* Ru2TaSc(331) surface [Fm-3m]: r²SCAN+rVV10 workfunction 4.0 eV
* NiAs-type BiRh: r2SCAN V/N 21 Å³ per atom; vs lab value: volume 20.55 Å³/atom (diffraction)
* Bi4RbSe7(20-3) surface [C2/m]: r2SCAN surface energy 0.2 J/m²
* GaLuO3 [P63cm]: G₀W₀@r²SCAN computed G0W0 band gap 5.25 eV
* ZrCaAs2(10-14) surface [R-3m]: r2SCAN workfunction 4.1 eV
* InMgCuTe3 [C222]: derived from HSE06, and from the study of doping limits (r²SCAN+rVV10, against HSE06's band edges) energy difference between the n-type and p-type doping limits 0.69 eV
* Laves phase Bi2Cs(110) surface [Fd-3m]: r²SCAN+rVV10 workfunction 3.1 eV
* Hf4N5(100) surface [I4/m]: r2SCAN workfunction 2.2 eV
* CdCu2GeSe3S(001) surface [Cm]: r2SCAN EA (semi-local DFT) 4.57 eV, VBM depth below vacuum (semi-local functional) 4.89 eV
* Cu5Pd6Ta(132) surface [Cmmm]: RPBE RPBE-calculated adsorption energy E_ads for CO -1.14 eV
* AgPt7 [Fm-3m], V_Pt[0]: r²SCAN with the RPA's correction RPA-corrected platinum vacancy formation energy 1.25 eV
* Ti16Zn15HgO48 [R3]: r²SCANh computed E_gap 4.1 eV
* Y3CBi(100) surface [Cmmm]: r2SCAN workfunction 3.0 eV
* RhNiMg4(20-23) surface [P6222], spin-restricted: r²SCAN+rVV10 surface energy 1.3 J/m²
* GaSi3C3N [Pm]: r2SCAN V/N 11 Å³ per atom
* IrLaCa2 [Cmcm]: r²SCAN+rVV10 magnetization M 0.0 μB/atom
* Zr24Sc12C24N12F [R3], spin-restricted: r2SCAN V/N 13 Å³ per atom
* AlMgCa(112) surface [Imma]: r2SCAN surface energy 0.9 J/m²
* CaTeO4 [Pbcn]: HSE06 computed E_gap 4.4 eV
* YCI [C2/m]: r²SCAN+rVV10 interlayer slip barrier per unit area 0.94 meV/Å², interlayer sliding barrier (at the harder gap if there are two) 0.94 meV/Å²
* Pb6InTe8 [R-3], (0001) surface: r²SCAN+rVV10 workfunction 5.2 eV
* Nb8Ti7HfC16 [P-1]: r2SCAN computed E_gap 0.0 eV
* SnIn4Se4 [Pa-3]: r²SCAN+rVV10 formation energy per atom -0.6 eV/atom
* AlSm3O6 [R-3]: r2SCAN (remark: 4f levels left out) computed E_gap 4.7 eV
* Al2MnSi [P63/mmc]: r2SCAN largest atomic magnetic moment 0.80 Bohr magnetons, μ0M 0.00 T, spin polarization ratio at the Fermi energy (absolute value) 0.00 %, E(lowest non-FM order) − E(FM) -12 meV per magnetic atom
* scheelite WCaO4(101) surface: r²SCAN+U surface energy 0.7 J/m²
* GaSr3P3 [Cmce]: HSE06 computed E_gap 1.4 eV
* Cd4Ag5Li(01-1) surface [P-1]: r2SCAN workfunction 3.9 eV
* Ga2PdBaGe [I4mm]: r2SCAN V/N 22 Å³ per atom
* Ga16Co47V [Fmm2]: r2SCAN ρ 8.86 g/cm^3, energy above the convex hull of competing phases 88 meV per atom, energy of cohesion 4.27 eV/atom, total DOS at the Fermi energy 0.91 per eV per atom
* Te3SeO8 [P-1], (001) surface: r²SCAN+rVV10 surface energy 0.2 J/m²
* Sc3S4 [I4/mmm], (100) surface: r2SCAN surface energy 0.5 J/m²